compound; symmetry; theory; mean atomic volume [Å³ per atom]; measured
NaBiS2; Cmmm; PET-OMAD-S (machine-learned potential); 23.4; -
wurtzite InN; -; LDA; 15.3; volume 15.39 Å³/atom (diffraction)